First-principles data

At the MACE-MPA-0 (machine-learned potential) level, rhombohedral NbO<sub>12</sub>Y<sub>6</sub> (R-3, #148) shows a lowest optical-branch frequency at the BZ center (negative for an imaginary mode) of 102.6 cm-1. According to PET-OMat-S (machine-learned potential), orthorhombic Ag<sub>4</sub>BaSr<sub>2</sub> (Immm, #71) has a Voigt–Reuss–Hill shear modulus of 14.37 GPa, an aggregate Young's modulus Y (VRH) of 36.96 GPa, a ν (Hill average) of 0.286, a longitudinal wave velocity of the polycrystalline aggregate of 2.933 km/s, a shear sound speed (polycrystalline) of 1.606 km/s and a Θ<sub>D</sub> (elastic) of 168.5 K. According to HSE06+D3, monoclinic C<sub>6</sub>H<sub>14</sub>Cl<sub>4</sub>CoSb<sub>2</sub> (P2<sub>1</sub>/c, #14) has a net spin moment of 0.1 μ_B/atom. At the PBEsol level, hexagonal AuGd<sub>3</sub>In<sub>3</sub>Pt<sub>2</sub> (P-62m, #189) (in the La<sub>3</sub>Pt<sub>2</sub>AuIn<sub>3</sub> lattice) shows a mean NN distance of 2.958 angstrom and a Gd-site bond length averaged over the 11 nearest neighbours of 3.275 angstrom. According to PBEsol, tetragonal NiV (I4<sub>1</sub>/amd, #141) has an average DOS within approximately ±0.2 eV of the Fermi level of 1.350 states/eV per atom, an average electron speed at the Fermi level of 2.029 10⁵ m/s, a spin polarization near the Fermi level of 40.63 %, a Voigt–Reuss–Hill shear modulus of 71.92 GPa, an aggregate Young's modulus Y (VRH) of 193.9 GPa and a largest on-site spin moment of 0.765 μ_B. As measured, unstrained GaP0.6As0.4 (alloy, F-43m) has a band gap of 2.1 eV (300 K). According to PBEsol, monoclinic ordered GaP<sub>0.6</sub>As<sub>0.4</sub> (C2, #5) (under biaxial strain of -3% in the (010) plane) has a calculated E<sub>g</sub> of 1.0 eV. According to PBEsol+SOC, hexagonal Au<sub>3</sub>CaNi<sub>2</sub> (P6/mmm, #191) (in the BaAu<sub>3</sub>Ni<sub>2</sub> lattice) has a calculated E<sub>g</sub> of 0.0 eV. According to r2SCAN, triclinic GeSe<sub>3</sub>Tl<sub>2</sub> (P-1, #2) (under biaxial strain of -1.5% in the (001) plane) has a maximum distance from Ge to its first-shell neighbors of 2.416 angstrom and a (001) out-of-plane strain of 1.065 %. At the MS1 level, trigonal Al<sub>2</sub>N<sub>2</sub>TaTi<sub>3</sub> (P-3m1, #164) (-1.5% [11-20] uniaxial strain) shows an average DOS within approximately ±0.4 eV of the Fermi level of 0.355 states/eV per atom. At the PBEsol level, orthorhombic C<sub>2</sub>N<sub>2</sub>Se (Cmce, #64) shows a hole conductivity effective mass (directional harmonic mean) of 1.800 m_0. According to rSCAN, monoclinic Mg<sub>2</sub>Ti<sub>5</sub> (C2/m, #12) (+2.25% [010] uniaxial strain) has an average DOS within approximately ±0.2 eV of the Fermi level of 1.256 states/eV per atom. According to AM05, trigonal BeMgTe<sub>4</sub>Zn<sub>2</sub> (P3m1, #156) has a hole conductivity effective mass (directional harmonic mean) of 0.327 m_0. According to HSE06, cubic Fe<sub>7</sub>Rh (Fm-3m, #225) (in the RhNi<sub>7</sub> lattice) has an average DOS within approximately ±0.2 eV of the Fermi level of 0.386 states/eV per atom, a spin polarization near the Fermi level of -57.80 % and a largest on-site spin moment of 3.175 μ_B. According to MACE-MPA-0 (machine-learned potential), rhombohedral Al<sub>3</sub>CuIr<sub>3</sub> (R3m, #160) (under biaxial strain of -2.4% in the (10-10) plane) has a mean atomic volume of 14 Å³/atom. As measured, NaO3Ta (Pnma) has a formation enthalpy of -1378 kJ/mol (orthorhombic perovskite, powder, 298 K, oxide melt solution calorimetry with thermochemical cycle). At the MACE-MPA-0+D3(BJ) (machine-learned potential) level, orthorhombic NaO<sub>3</sub>Ta (Pnma, #62) shows an E<sub>form</sub> of -2.9 eV per atom. At the PET-OMAD-S (machine-learned potential) level, cubic Cs<sub>2</sub>F<sub>6</sub>NaZn (Fm-3m, #225) (under biaxial strain of -1% in the (111) plane) shows a strain energy of 0.795 meV/atom and a mean in-plane stress (negative in compression) of -0.789 GPa.